TaMoCr2C2 [Pm]
functional: r²SCAN
bulk modulus B0: 286 GPa

Ag2CdGeSSe3 [Aem2]
functional: PET-OMAD-S (machine-learned potential)
isotropic shear modulus μ (Hill approximation): 14.56 GPa
VRH Young's modulus: 40.19 GPa
maximum zone-centre vibrational frequency of the computational cell: 339.1 cm⁻¹
ΔE relative to the Cm configuration: 0.443 meV per atom
Hill-averaged Poisson ratio: 0.380
polycrystalline longitudinal sound velocity: 3.659 km/s

Y3Ru2In [P4/mmm]
functional: GGA-PBEsol
DOS near EF (about ±0.2 eV): 0.534 states/eV per atom

Cu4Se3 [I41/amd]
functional: PBEsol+DMFT
calculated electronic band gap: 0.00 eV

MnCu3Zn4 [P4/mmm]
functional: PBEsol+DMFT
maximum dynamically screened moment of a d shell in the paramagnetic state: 2.623 μB
largest instantaneous d-shell magnetic moment: 2.979 μB

La2S2Te [P-3m1]
functional: r²SCAN
C33: 78.41 GPa
C44: 33.87 GPa
Hill-averaged Poisson ratio: 0.312
polycrystalline longitudinal sound velocity: 4.191 km/s
S-wave velocity of the polycrystalline material: 2.189 km/s
elastic Debye temperature θD: 233.4 K

Pb2AgCuS2F2 [P-4m2]
functional: LAK
atomic volume: 19.0 Å³/atom

Ni3Sb [P63/mmc], at 5 GPa
functional: r²SCAN
lattice parameter a: 5.188 Å
lattice parameter c: 4.203 Å
volumetric mass density: 10.10 g cm⁻³
mean nearest-neighbour distance: 2.544 Å
shortest center-to-vertex distance in the Sb coordination polyhedron: 2.594 Å
distance from Sb to its farthest first-shell neighbor: 2.603 Å

FeCoNi6 [Pmm2]
functional: MACE-MPA-0 (machine-learned potential)
ΔEf: -0.04 eV per atom

Ta2Nb2Ir5 [Immm]
functional: HSE
ΔEf: -0.70 eV per atom

Sb2S3, sheet
functional: HSE06@PBE
calculated minimum direct energy gap: 2.204 eV

CO2 [Pbcn]
functional: LDA
remark: without LO-TO splitting
highest-frequency Γ mode without LO–TO splitting: 2398 cm⁻¹
measured: CO2 (alpha-CO2 (cubic), Pa-3): highest zone-centre phonon 2344 cm⁻¹ (film, 65 K, infrared transmission spectroscopy)

TaCoNiPt [F-43m]
functional: r²SCAN
volumetric mass density: 15.56 g cm⁻³
mean nearest-neighbour distance: 2.577 Å
lattice parameter a: 5.951 Å
average distance from the Pt site to its 8 nearest neighbors: 2.577 Å

Rb2SrZn2S4 [C2/m]
functional: TASK
remark: doubtful
reciprocal of the direction-averaged inverse hole effective mass: 1.116 mₑ

MgLi2SiS2Se2 [Pm], Pm order with 50% unlike pairs
functional: HSE
remark: doubtful: it includes the strain energy of another functional's geometry
ΔE relative to the C2 configuration: 5.667 meV per atom

Pt5IrGe3 [Amm2]
functional: GGA-PBEsol
calculated electronic band gap: 0.00 eV

Sr2PtAuGa12 [I4/mmm]
functional: HISS
calculated electronic band gap: 0.00 eV

Co8Fe4AlSi3 [Pm-3m], +3% biaxial strain in the (001) plane
functional: r²SCAN
DOS near EF (about ±0.4 eV): 0.240 states/eV per atom
spin polarisation near the Fermi level: 30.14 %
largest on-site spin moment: 3.066 μB

In2Al2PSb3 [P4mm]
functional: HSE
calculated electronic band gap: 0.00 eV

V7Ru [I4/mmm]
functional: MACE-MPA-0 (machine-learned potential)
C44: 53.11 GPa
Hill-averaged Poisson ratio: 0.359
polycrystalline longitudinal sound velocity: 6.564 km/s
S-wave velocity of the polycrystalline material: 3.076 km/s
elastic Debye temperature θD: 433.4 K

anti-rutile Ti2N
functional: LDA
DOS near EF (about ±0.2 eV): 0.493 states/eV per atom

Y4SSe5 [C2/m]
functional: EV93
calculated electronic band gap: 0.55 eV

Pd8Mn [I4/mmm]
functional: r2SCAN+rVV10
DOS near EF (about ±0.2 eV): 0.866 states/eV per atom
spin polarisation near the Fermi level: -26.41 %
largest on-site spin moment: 4.242 μB

Bi2TaPO8 [P2/c]
functional: r²SCAN
ΔEf: -2.19 eV per atom